Computed values

* TiSiC$_2$ (P3m1, no. 156), +4.5% uniaxial strain parallel to [1-100]: GW (G₀W₀@PBE) theoretical E$_g$ (direct) 1.556 eV
* CdPbSe$_2$ (R3m, no. 160), pressurized to 4 GPa: GLLB-SC theoretical E$_g$ (direct) 2.398 eV
* ZB InP, -2.25% uniaxial strain parallel to [110]: DFT-r2SCAN theoretical E$_g$ (direct) 0.965 eV [experiment: unstrained InP (zincblende, F-43m): band gap 1.42 eV]
* ordered SnGe$_{0.5}$Si$_{1.5}$N$_4$ (Pm, no. 6), -3% isotropic strain within the (001) plane: DFT-PBEsol theoretical E$_g$ (direct) 1.793 eV
* SnGe5N8 (R-3m), -2.4% biaxial strain in the (11-20) plane: DFT-r2SCAN theoretical E$_g$ (direct) 1.970 eV
* wurtzite BP (P6$_3$mc, no. 186): PBE+D4 theoretical E$_g$ (direct) 2.792 eV [experiment: BP (F-43m): smallest direct gap 4.25 eV (film, photo- and electroreflectance)]
* Ge3Sb2S3Te3 (Cm), -1.5% biaxial strain in the (100) plane: DFT-r2SCAN theoretical E$_g$ (direct) 0.611 eV
* ZnP2O6 (Cc), +2% uniaxial strain along [100], other dimensions held: HSE06@PBE theoretical E$_g$ (direct) 6.815 eV
* Al$_3$NP$_2$ (C222, no. 21), +2% uniaxial strain parallel to [100]: DFT-r2SCAN theoretical E$_g$ (direct) 0.760 eV
* Bi$_3$SbS$_6$, atomically thin sheet: HSE06@PBE theoretical E$_g$ (direct) 1.730 eV
* Sr2SeSO2 (Cc, No. 9), +2% biaxial strain parallel to (001): HSE06@PBE theoretical E$_g$ (direct) 2.476 eV
* Zn$_2$CaO$_3$ (P3m1, no. 156): DFT (LDA) theoretical E$_g$ (direct) 1.027 eV